Computed values

monoclinic CsRb₂NbSe₃Te (Cm, #8), +3% uniaxial deformation along [010]
functional: PET-OMat-S (machine-learned potential)
volume: 42 Å³ per atom

tetragonal Ba₂SrAu (P4/mmm, #123)
functional: r2SCAN meta-GGA
resistivity at 300 K: 37 μΩ cm

trigonal dimolybdenum nitride (P3̄1m, #162)
functional: HSE06 hybrid DFT
lowest optical phonon at the zone centre (negative if imaginary): 140.6 cm⁻¹

MgZnPb2As4 (I-4)
functional: GGA-PBEsol
lowest optical phonon at the zone centre (negative if imaginary): 43.03 cm⁻¹

tetragonal La₃MnSb (P4mm, #99)
functional: MACE-MPA-0 (machine-learned potential)
bulk modulus: 35 GPa

PrMn2Ge2 (I4/mmm)
functional: HSE06 hybrid DFT
remark: doubtful
density of states within about 0.4 eV of the Fermi level: 0.307 states/eV per atom

zinc-blende mercury(II) telluride
functional: r2SCAN meta-GGA
density: 7.676 g/cm³
mean distance to the nearest neighbour: 2.846 Å
lattice constant a: 6.573 Å
mean distance from the Hg site to its 4 nearest neighbours: 2.846 Å
experiment: density = 8.21 g/cm³ (zincblende), a = 6.453 Å

NbPd3 (P63/mmc)
functional: PET-OMat-S (machine-learned potential)
energy of formation: -0.4 eV per atom

HgSb2F8 (C2/m)
functional: r2SCAN meta-GGA
energy of formation: -2.2 eV per atom

cubic RaSrMgMoO₆ (F4̄3m, #216)
functional: GGA-PBEsol
shear modulus (Hill average): 77.29 GPa
Young's modulus (Hill average): 194.3 GPa
elastic constant C11: 222.8 GPa
elastic constant C12: 88.60 GPa
elastic constant C44: 84.95 GPa

tetragonal Ga₂Se₂Te (I4₁md, #109)
functional: r2SCAN-L
volume: 29 Å³ per atom
experiment: volume = 28.26 Å³/atom (diffraction)

orthorhombic Ag₂ZnSnS₂Te₂ (Fmm2, #42)
functional: r2SCAN meta-GGA
energy of formation: -0.3 eV per atom